Calculated properties

ordered WS0.5Se1.5 (space group #156); PBE+D3(BJ); lattice constant a: 3.246 angstrom; cell length c: 12.62 angstrom
BiSbSTe2 (space group #12); PET-OMat-S+D3(BJ) (machine-learned potential); bulk modulus B: 36 GPa
cubic potassium hexafluorosilicate, Rb incorporated on the K sublattice, 1 in every 8 substituted; RPBE; calculated max. energy gap near EF: 7.160 eV; calculated HOMO-LUMO gap: 7.160 eV; vs expt.: undoped K2SiF6 (Fm-3m): optical gap = 9.6 eV (powder, 7.3 K, exciton peak in synchrotron VUV luminescence excitation spectrum)
antimony(III) selenide (Sb2Se3), 2D slab; DFT-r2SCAN; ionization potential: 5.84 eV
L21 VMn2Al (110), 4.1 Å slab; r2SCAN+rVV10 (remark: doubtful); total magnetic moment per atom: 0.94 μ_B/atom
Ta2Nb3N5 (space group C2); DFT-PBE; Hill shear modulus: 224.8 GPa; VRH-averaged elastic modulus E: 547.5 GPa; Voigt-Reuss-Hill Poisson ratio ν_VRH: 0.218; polycrystalline longitudinal elastic wave velocity vl: 7.599 km/s; polycrystalline transverse sound velocity: 4.564 km/s; Debye temperature from elastic constants: 677.2 K
rhombohedral Sb2Te3 (space group R-3m), sheet, 1 layer; DFT-r2SCAN; calculated minimum vertical band gap: 1.077 eV
ordered Al0.5Ga0.5As (11-20) (space group #156), 4.0 Å slab; DFT-PBEsol; EA: 3.79 eV
α-stannous oxide; DFT (LDA); cell volume per atom: 16.6 Å^3/atom; vs expt.: volume = 17.48 Å³/atom (diffraction)
LiBaBi (space group #187); DFT-r2SCAN; calculated minimum vertical band gap: 0.714 eV
chalcopyrite cadmium germanium phosphide (110), 4.0 Å slab; DFT-r2SCAN; calculated bandgap: 1.42 eV; vs expt.: bulk CdGeP2 (I-42d): band gap = 1.8 eV (0 K)
VPt2Se6 (space group #12), 2D slab, 2-layer; PBE+D3(BJ); mean nearest-neighbor separation: 2.478 angstrom; out-of-plane distance between the outermost atoms: 8.720 angstrom; mean spacing of neighbouring layers: 5.389 angstrom